AgInTeSe (Cc) by r2SCAN+rVV10 → E_form -0.41 eV/atom
CaV4O6 (P21/m) by r2SCAN+U → E_form -2.54 eV/atom
Ag2HgSiO4 (Fmm2) by r2SCAN → E_form -1.22 eV/atom
Rb5AgBi2 (P63/mmc) by r2SCAN+rVV10 → E_form -0.42 eV/atom
MnOF (C2/m) by r2SCAN+U → E_form -2.38 eV/atom
Sr5(BO3)3Br (C2221) by r2SCAN → E_form -3.04 eV/atom
elpasolite-type Rb2NaAlF6 by r2SCAN → E_form -3.46 eV/atom
Bi3AsS6 (P21/m) by r2SCAN+rVV10 → E_form -0.31 eV/atom
epsilon-dititanium nitride by r2SCAN → E_form -1.46 eV/atom; vs experiment: formation enthalpy = -397.4 kJ/mol (handbook value quoted as experimental)
Zn2CrN3 (Cmc21) by r2SCAN → E_form -0.29 eV/atom
C4H3AgN2O (P21/c) by r2SCAN+rVV10 → E_form -0.12 eV/atom
LaCoTeO6 (P312) by r2SCAN+U → E_form -2.06 eV/atom
YAsSe (Pnma) by r2SCAN → E_form -1.66 eV/atom
Bi4As2S3 (P-3m1) by r2SCAN+rVV10 → E_form -0.21 eV/atom
ScNiC2 (P4/nmm) by r2SCAN → E_form -0.37 eV/atom
NbV2O6 (P1) by r2SCAN+U → E_form -2.64 eV/atom